Crystal & Space group & Case & Functional & Remark & Result & measured \\
\hline
InNbS$_3$ & - & free-standing 2D crystal, in-plane ε$_{xx}$ = ε$_{yy}$ = +0.75% & DFT-LDA & doubtful & work function Φ 4.49 eV & - \\
Gd2TiAlO6 & P4/mmm & - & SevenNet-l3i5 (machine-learned potential) & - & minimum optical phonon frequency ω$_{min}$ at the Γ point (imaginary modes negative) -224.0 cm-1 & - \\
Pb$_3$Hg$_2$Te$_5$ & C2/m & - & MACE-MPA-0 (machine-learned potential) & - & average volume per atom 33.2 Å3/atom & - \\
Al$_2$PAs & R3m & - & PBE+D3 & - & K$_0$ 77 GPa & - \\
AgGaSeTe & P3m1 & - & PBE+D3(BJ) & - & average volume per atom 26.4 Å3/atom & - \\
HfTiSe$_2$Te$_2$ & - & free-standing 2D crystal, in-plane ε$_{xx}$ = ε$_{yy}$ = +1% & GGA-PBE & doubtful & density of states N(E) averaged over approximately E$_F$ ± 0.2 eV 0.280 states/eV per atom & - \\
YNi2P2 & I4/mmm & - & GGA-PBEsol & - & density of states N(E) averaged over approximately E$_F$ ± 0.2 eV 0.298 states/eV per atom; directionally averaged bare plasma frequency 4.179 eV; ω$_p$ (basal plane) 4.003 eV; intraband plasma frequency ω$_p$ (E ∥ c) 4.511 eV; ρ$_{0λ}$ averaged over transport directions 15.17 10⁻¹⁶ Ω m²; resistivity–mean free path product in the basal plane 16.57 10⁻¹⁶ Ω m² & - \\
3R-tungsten disulphide & R3m & - & PBE+D3(BJ) & - & computed electronic band gap 0.90 eV & optical gap = 2.07 eV (3R) \\
face-centered cubic cobalt & - & - & CHGNet 0.3.0 (machine-learned potential) & - & VRH shear modulus G 45.80 GPa; VRH Young's modulus 122.0 GPa; single-crystal elastic constant C11 146.2 GPa; single-crystal elastic constant C12 108.3 GPa; single-crystal elastic constant C44 81.54 GPa; polycrystalline Poisson's ratio ν (Hill average) 0.332 & Young's modulus = 199.7 GPa (β (fcc), 298 K), C11 = 225 GPa (298 K), C12 = 160 GPa (298 K), C44 = 92 GPa (298 K), Poisson's ratio = 0.337 (β (fcc), 298 K); Co (P63/mmc): shear modulus = 75 GPa \\
Ag5CuSn2 & Pm & -0.5% uniaxial strain along [001] & GGA-PBEsol & - & lattice constant a 5.058 Å; cell parameter along the b axis 4.712 Å; c lattice constant 5.860 Å; ρ 9.992 g/cm^3; mean NN distance 2.848 Å; minimum first-shell coordination distance d$_{min}$ of Ag 2.812 Å & - \\
ScBiFe$_2$O$_6$ & R3 & magnetic ordering: ferromagnetic & LAK & - & density of states N(E) averaged over approximately E$_F$ ± 0.2 eV 0.569 states/eV per atom; spin polarization near E$_F$ -28.45 %; largest local magnetic moment (spin contribution) 3.936 μ_B & - \\
HfO2 & P42/nmc & -1% uniaxial strain along [001] & GLLB-SC & - & computed lowest direct bandgap 7.842 eV & unstrained HfO2 (phase not stated): smallest direct gap = 5.9 eV \\
tellurium & C2/m & - & DFT-LDA & - & K$_0$ 61 GPa & Te (P3121): bulk modulus = 23 GPa (measurement temperature between 1 and 300 K) \\
GaAlO$_3$ & R3c & - & GGA-PBEsol & - & static ε$_r$ 12.6 & - \\
SnSi2Ge3 & Cm & Cm order with 44% unlike pairs & GGA-PBEsol & - & average volume per atom 23.6 Å3/atom & - \\
InBr & Cmcm & at 1.5 GPa & r²SCAN & - & average volume per atom 30.3 Å3/atom & InBr (Cmcm) at ambient pressure: volume = 32.67 Å³/atom (diffraction) \\
GdFe$_4$B & P6/mmm & - & PBE+U & - & average volume per atom 13.2 Å3/atom & - \\
cotunnite-type strontium chloride & - & - & CHGNet 0.3.0 (machine-learned potential) & - & average volume per atom 27.2 Å3/atom & SrCl2 (Fm-3m): volume = 28.23 Å³/atom (diffraction) \\
Na2SiO3 & Cmc21 & +2.4% biaxial strain in the (010) plane & GLLB-SC & - & electron band mass 0.54 m_e & - \\
In2ClI & P4/mmm & - & r²SCAN & - & K$_0$ 17 GPa & - \\
NaLi$_2$Sc$_3$N$_3$Cl$_3$ & Cm & biaxially strained by +2.4% in the (010) plane & HSE & - & computed electronic band gap 4.72 eV & - \\
TiInN$_2$ & C2/m & [010] axis strained uniaxially by -0.5% & GGA-PBE & - & lattice constant a 10.43 Å; cell parameter along the b axis 3.120 Å; c lattice constant 5.727 Å; ρ 6.881 g/cm^3; mean NN distance 2.154 Å; minimum first-shell coordination distance d$_{min}$ of In 2.213 Å & - \\
NiAu$_2$InSn & P3m1 & - & GGA-PBE & doubtful & density of states N(E) averaged over approximately E$_F$ ± 0.2 eV 0.428 states/eV per atom & - \\
Ga2TeSe & R3m & at 1 GPa & MACE-MPA-0+D3(BJ) (machine-learned potential) & - & average volume per atom 26.2 Å3/atom & - \\
beta-silicon nitride & - & (0001) plane strained biaxially by +1.5%, remaining dimensions unchanged & HSE06@PBE & - & computed lowest direct bandgap 5.960 eV & unstrained Si3N4 (c (cubic), Fd-3m): band gap = 4.8 eV \\
tin & Fm$\bar{3}$m & [111] axis strained uniaxially by -2.4% & RPBE+SOC & - & density of states N(E) averaged over approximately E$_F$ ± 0.2 eV 0.525 states/eV per atom; mean Fermi speed 14.87 10⁵ m/s & - \\
LaFeSe$_3$ & Pm$\bar{3}$m & - & revPBE & - & magnetic moment per atom 0.58 Bohr magnetons per atom & - \\
VRh3 & Pm-3m & +0.8% uniaxial strain along [001] & DFT-LDA & - & average volume per atom 13.0 Å3/atom & unstrained VRh3 (Pm-3m): volume = 13.66 Å³/atom (diffraction) \\
TiNbCo4 & Pmma & - & r2SCAN+rVV10 & doubtful: it includes the strain energy of another functional's geometry & E$_{form}$ -0.12 eV per atom & - \\
GeBi$_2$Se$_2$Te$_2$ & Imm2 & - & SevenNet-l3i5 (machine-learned potential) & - & minimum optical phonon frequency ω$_{min}$ at the Γ point (imaginary modes negative) -102.9 cm-1 & - \\
Ca$_2$TiZrO$_6$ & P4/mmm & - & r²SCAN & - & electron band mass 0.64 m_e & - \\
La5In3 & P63/mcm & - & PET-MAD-S 1.6 (machine-learned potential) & - & E$_{form}$ -0.49 eV per atom & - \\